At the N12 level, rhombohedral In7P2As4Sb (space group R3m) (at 2 GPa) shows an atomic volume of 27 Å3/atom.

At the SevenNet-l3i5 (machine-learned potential) level, rhombohedral ordered Na0.8Li0.2I (space group R-3m) (biaxially strained by -1% in the (11-20) plane) shows an atomic volume of 33 Å3/atom.

According to GFN1-xTB (tight binding), Ge5Si4C (space group Imm2) (+1% biaxial strain in the (001) plane) has an atomic volume of 20 Å3/atom.

At the PBEsol level, tetragonal RuCu3Ga5 (space group I-4m2) (at 5 GPa) shows an atomic volume of 15 Å3/atom.

According to PBEsol, monoclinic RhRu4Ni3 (space group P2/m) has an atomic volume of 12 Å3/atom.

According to LDA, CuGaF4 (space group P-43m) (at 4 GPa) has an atomic volume of 13 Å3/atom.

According to PET-OMat-S (machine-learned potential), tetragonal Fe5BGe2 (space group I4/mcm) (biaxially strained by +1% in the (100) plane) has an atomic volume of 11 Å3/atom.

At the PBEsol level, orthorhombic Nb4ReMo (space group Cmmm) (at 3 GPa) shows an atomic volume of 16 Å3/atom.

At the MACE-MPA-0 (machine-learned potential) level, trigonal CoNi3Cu2 (space group P3m1) shows an atomic volume of 11 Å3/atom.

Experiment gives C8O4Se2 (Pnnm) a volume of 15.39 Å³/atom (diffraction). According to HSE06+D3, orthorhombic C8O4Se2 (space group Pnnm) (remark: doubtful: it relaxed to a cell whose proportions differ from the given one's by over 8%) has an atomic volume of 16 Å3/atom.

In the lab, C8H10N2O6 (P1) shows a volume of 9.63 Å³/atom (293 K, diffraction). According to rVV10, C8H10N2O6 (space group P1) has an atomic volume of 9 Å3/atom.

Experimentally, PbSnO3 (Fd-3m) has a volume of 15.39 Å³/atom (diffraction). According to PBEsol, PbSnO3 (space group R-3) has an atomic volume of 16 Å3/atom.

According to PBEsol, tetragonal La3Ni2N6 (space group I4/mmm) (remark: not the ground state; doubtful) has an atomic volume of 14 Å3/atom.

According to r2SCAN+rVV10, monoclinic TaSn3S3Se5 (space group Pm) has an atomic volume of 25 Å3/atom.

According to PBEsol, BaLa2Ir (space group R-3m) (+1% biaxial strain in the (0001) plane) has an atomic volume of 39 Å3/atom.

When unstrained Pu (P21/m) is measured, the volume is 20.03 Å³/atom (diffraction). At the PBEsol level, orthorhombic Pu (space group Fddd) (biaxially strained by +3.6% in the (010) plane) shows an atomic volume of 17 Å3/atom.

According to r²SCAN, tetragonal Pd4Mg3Al (space group P4/mmm) (P4/mmm configuration, 50% heteroatomic pairs) has an atomic volume of 15 Å3/atom.

At the PET-MAD-S 1.6 (machine-learned potential) level, monoclinic Pb3ZrTi2O9 (space group Pm) (+2.4% strain applied along the [001] axis) shows an atomic volume of 14 Å3/atom.

According to PBEsol, orthorhombic MnPd5 (space group Amm2) (-0.75% strain applied along the [100] axis) has an atomic volume of 14 Å3/atom.

At the LDA level, monoclinic PNO2F6 (space group C2/m) shows an atomic volume of 10 Å3/atom.

At the r²SCAN level, Au8Ag (space group I4/mmm) (-0.5% uniaxial strain along [110]) shows an atomic volume of 18 Å3/atom.

At the PBEsol level, KSc2NbO6 (space group R3) shows an atomic volume of 13 Å3/atom.

At the SevenNet-0 (machine-learned potential) level, trigonal Be4CdTe5 (space group P3m1) shows an atomic volume of 25 Å3/atom.

At the r²SCAN level, tetragonal La8As4Sb3P (space group I4/mmm) shows an atomic volume of 32 Å3/atom.

According to r²SCAN, trigonal K3BiAs6Se12 (space group P-3) has an atomic volume of 30 Å3/atom.

According to PET-OMAD-S (machine-learned potential), tetragonal Ta5W2 (space group I4/mmm) has an atomic volume of 17 Å3/atom.

According to r²SCAN, monoclinic ordered SnS0.25Se0.75 (space group C2/m) (-0.8% strain applied along the [001] axis) has an atomic volume of 26 Å3/atom.

At the SevenNet-l3i5 (machine-learned potential) level, Li3SbS4 (space group I4/mmm) (at 4.5 GPa) shows an atomic volume of 17 Å3/atom.

At the PBEsol level, BeP2 (space group P21/c) (at 5 GPa) shows an atomic volume of 15 Å3/atom.

According to PET-OMat-S (machine-learned potential), Ni3Al5 (space group C2/m) has an atomic volume of 13 Å3/atom.

At the PET-OMat-S (machine-learned potential) level, hexagonal CoWSb2 (space group P6_3/mmc) shows an atomic volume of 19 Å3/atom.

At the HSE06 level, monoclinic GeSi5 (space group P2/c) (biaxially strained by +2% in the (001) plane) shows an atomic volume of 21 Å3/atom.